Simulation summary

hcp cadmium (at 2 GPa) was studied in r2SCAN, where its V/N equals 21.2 Å^3/atom. In the lab, Cd (P63/mmc) at ambient pressure shows a volume of 21.59 Å³/atom (diffraction). Cd2ZnGe (F-43m) was studied in BLYP, where its V/N equals 22.2 Å^3/atom. Within PET-OMAD-S (machine-learned potential), Lu3TiH8 (Pm-3m) is found to have a transverse wave speed cT in a polycrystalline solid of 2.767 km/s and a Debye temperature derived from elastic moduli of 440.0 K. CuAu-ordered GaAlN2 (P-4m2) (+0.5% equibiaxial strain in (001)) was studied in revPBE, where its calculated minimum direct band gap equals 2.846 eV. Within PBEsol, AlB2P2As (I-4m2) is found to have a compression modulus of 124 GPa. Within PBEsol, CaF2 (Fm-3m) (at 10 GPa) (remark: without LO-TO splitting) is found to have a maximum zone-center phonon frequency (no LO-TO splitting) of 372 cm⁻¹. Experiment gives CaF2 (fluorite, Fm-3m) at ambient pressure a highest zone-centre phonon of 320 cm⁻¹ (Raman spectroscopy). Sc2ZnCd (Fm-3m) was studied in PBEsol, where its volumetric mass density equals 5.649 g/cm³, its average nearest-neighbor distance equals 2.946 angstrom, its cell parameter a equals 6.803 angstrom, its avg. distance from Zn to its 8 NNs equals 2.946 angstrom and its avg. distance from Cd to its 8 NNs equals 2.946 angstrom. MoCoCu2 (P4mm) was studied in PBEsol, where its stiffness matrix element C13 equals 175.6 GPa, its stiffness matrix element C33 equals 248.3 GPa, its stiffness matrix element C44 equals 134.4 GPa, its unscreened plasma energy averaged over polarisation directions equals 4.986 eV, its basal-plane Drude plasma energy ħω_p equals 5.572 eV and its ħω_p,c equals 3.532 eV. Within LAK, TiV2B6 (R-3m) (remark: doubtful: it includes the strain energy of another functional's geometry) is found to have an E_f of -0.86 eV/atom. In3AlN4 (R-3m) was studied in rev-vdW-DF2, where its V/N equals 11.9 Å^3/atom. Within PBEsol, CuNiAl2 (Fm-3m) (remark: without LO-TO splitting) is found to have a maximum zone-center phonon frequency (no LO-TO splitting) of 318 cm⁻¹. Within r2SCAN, Y2B (R-3m) is found to have a DOS near EF (about ±0.2 eV) of 1.497 states/eV per atom, a Fermi-surface average of vF of 1.800 10⁵ m/s, an unscreened plasma energy averaged over polarisation directions of 2.754 eV, a basal-plane Drude plasma energy ħω_p of 2.911 eV, a ħω_p,c of 2.410 eV and an in-plane ρλ product of 15.60 10⁻¹⁶ Ω m².